GaAl2SbP2 (P3m1, no. 156) / PET-OMat-S+D3(BJ) (machine-learned potential) / lowest optical phonon at the zone centre (negative if imaginary): 43.92 cm⁻¹
CuPt (P4/mmm, no. 123) / MEAM (force field) / volume: 13.5 Å³/atom
In2AlSb3 (Imm2, no. 44) / PET-OMAD-S (machine-learned potential) / shear modulus (Hill average): 22.60 GPa / Young's modulus (Hill average): 58.15 GPa / Poisson's ratio (Hill average): 0.287 / Vickers hardness (empirical estimate): 3.412 GPa / longitudinal speed of sound in a polycrystal: 3.782 km/s / transverse speed of sound in a polycrystal: 2.068 km/s
spinel dimagnesium silicate / GGA-PBEsol (remark: doubtful) / hole mass (harmonic mean over directions): 7.484 m_e
cristobalite-type boron arsenate, pressure: 9 GPa / r2SCAN meta-GGA / change in volume: -12.48 %
silver subfluoride (Ag2F) / GGA-PBEsol / volume: 14.4 Å³/atom; vs measured: volume 14.56 Å³/atom (diffraction)
antifluorite dilithium telluride, +2.4% uniaxial deformation along [111], cell otherwise fixed / PET-MAD-S 1.6 (machine-learned potential) / energy relative to the unstrained cell: 2.251 meV/atom / uniaxial stress, positive in tension: 1.250 GPa
B2 MgAu (Pm-3m) / r2SCAN meta-GGA / elastic Debye temperature: 226.8 K
zincblende zinc monosulfide (F-43m, no. 216), +3% uniaxial deformation along [001], cell otherwise fixed / DFT-LDA / computed band gap: 1.99 eV; vs measured: unstrained ZnS (F-43m): band gap 3.7 eV (295 K, optical transmission)
fluorite-type PtGa2 (Fm-3m, no. 225), [110]–[001] shear strain: +1.12% / r2SCAN meta-GGA (remark: without LO-TO splitting) / highest zone-center phonon frequency: 167 cm-1
zinc-blende HgSe (F-43m) / GGA-PBEsol / Poisson's ratio (Hill average): 0.374 / longitudinal speed of sound in a polycrystal: 2.966 km/s / transverse speed of sound in a polycrystal: 1.332 km/s / elastic Debye temperature: 145.6 K; vs measured: Poisson's ratio 0.361 (isotropic average of measured elastic constants), Debye temperature 151 K
zinc-blende AlP (F-43m) / GGA-PBEsol / shear modulus (Hill average): 45.77 GPa / Young's modulus (Hill average): 116.8 GPa / elastic constant C11: 128.0 GPa / elastic constant C12: 66.38 GPa / elastic constant C44: 59.68 GPa